Simulation summary

At the PBEsol level, beta-molybdenum digermanide ((001) plane strained biaxially by +1%) (remark: without LO-TO splitting) shows a highest Γ-point phonon frequency of 267 1/cm.
According to PBEsol, HfMoN₂ (P6̄m2) (under 12 GPa) (remark: without LO-TO splitting) has a highest Γ-point phonon frequency of 596 1/cm.
At the PET-OMAD-S (machine-learned potential) level, In₃RbSe₂ (P3̄m1) (same cell size and shape as RbAu₃Se₂) (remark: without LO-TO splitting) shows a highest Γ-point phonon frequency of 181 1/cm.
According to PET-OMat-S (machine-learned potential), NiPdZr₂ (P4/mmm) (remark: without LO-TO splitting) has a highest Γ-point phonon frequency of 185 1/cm.
According to PBE, matlockite-type BaClF (P4/nmm) ((001) plane strained biaxially by +2.4%) (remark: without LO-TO splitting) has a highest Γ-point phonon frequency of 261 1/cm.
At the PBE level, cotunnite hafnium oxide ((010) plane strained biaxially by +2%) (remark: without LO-TO splitting) shows a highest Γ-point phonon frequency of 659 1/cm. Experiment gives unstrained HfO2 (P21/c) a highest zone-centre phonon of 773 cm⁻¹ (Raman scattering).
At the PET-OMat-S (machine-learned potential) level, Cd₂SeTe (P3m1) (remark: without LO-TO splitting) shows a highest Γ-point phonon frequency of 162 1/cm.
According to PBE, Ga5Sc3N8 (P3m1) (on the lattice of Ga5Al3N8) (remark: without LO-TO splitting) has a highest Γ-point phonon frequency of 791 1/cm.
At the r2SCAN level, Al₄AsP₂Sb (Cm) (remark: without LO-TO splitting) shows a highest Γ-point phonon frequency of 420 1/cm.
According to SevenNet-l3i5 (machine-learned potential), CeLaSe₂Ta₂ (P4mm) (remark: without LO-TO splitting) has a highest Γ-point phonon frequency of 180 1/cm.
According to MACE-MPA-0 (machine-learned potential), IrLaO₄Rb (I4mm) (remark: without LO-TO splitting) has a highest Γ-point phonon frequency of 529 1/cm.
At the PBEsol level, BaBrI (F4̄3m) (same cell size and shape as BaClI) (remark: without LO-TO splitting) shows a highest Γ-point phonon frequency of 105 1/cm.
At the MACE-MPA-0 (machine-learned potential) level, Ni₃RuSi₈ (Cmmm) (remark: without LO-TO splitting) shows a highest Γ-point phonon frequency of 355 1/cm.
According to PBEsol, C₂SiZr (R3m) (remark: without LO-TO splitting) has a highest Γ-point phonon frequency of 763 1/cm.
At the revPBE+D3(BJ) level, zinc telluride (ZnTe) (remark: without LO-TO splitting) shows a highest Γ-point phonon frequency of 191 1/cm. Experiment gives ZnTe (F-43m) a highest zone-centre phonon of 176.8 cm⁻¹ (inelastic neutron scattering at room temperature).
At the PBE level, sulfur (S) (P3₁21) (remark: doubtful: it relaxed to a cell whose proportions differ from the given one's by over 8%; without LO-TO splitting) shows a highest Γ-point phonon frequency of 486 1/cm. Experimentally, S (Fddd) has a highest zone-centre phonon of 476.8 cm⁻¹ (vibrational spectroscopy below 20 K).
At the PBEsol level, B₂Os₂Th (Fddd) ((010) plane strained biaxially by +1.5%) (remark: without LO-TO splitting) shows a highest Γ-point phonon frequency of 782 1/cm.
At the PBE level, AsIn₂N (R3m) ((0001) plane strained biaxially by -1%) (remark: without LO-TO splitting) shows a highest Γ-point phonon frequency of 455 1/cm.
According to PBEsol, PbSSeSn (Pmm2) (shear strain of +1.5% between the [010] and [100] directions) (remark: without LO-TO splitting) has a highest Γ-point phonon frequency of 139 1/cm.
According to MACE-MPA-0 (machine-learned potential), CuPb₃Zr₅ (P6₃/mcm) (under 1 GPa) (remark: without LO-TO splitting) has a highest Γ-point phonon frequency of 206 1/cm.
According to PET-OMAD-S (machine-learned potential), gallium antimonide (GaSb) (uniaxial strain ∥ [111]: -3%) (remark: without LO-TO splitting) has a highest Γ-point phonon frequency of 223 1/cm. In experiments on GaSb (F-43m), the highest zone-centre phonon is 226 cm⁻¹ (by Raman scattering, on a bulk sample).
At the PET-OMat-S (machine-learned potential) level, Cu₄LuPt (F4̄3m) (remark: without LO-TO splitting) shows a highest Γ-point phonon frequency of 309 1/cm.
According to MEAM (force field), palladium (Pd) (Fd3̄m) (remark: without LO-TO splitting) has a highest Γ-point phonon frequency of 347 1/cm.
At the PET-MAD-S 1.6 (machine-learned potential) level, AsHg₂Na₄Sb (Amm2) (remark: without LO-TO splitting) shows a highest Γ-point phonon frequency of 198 1/cm.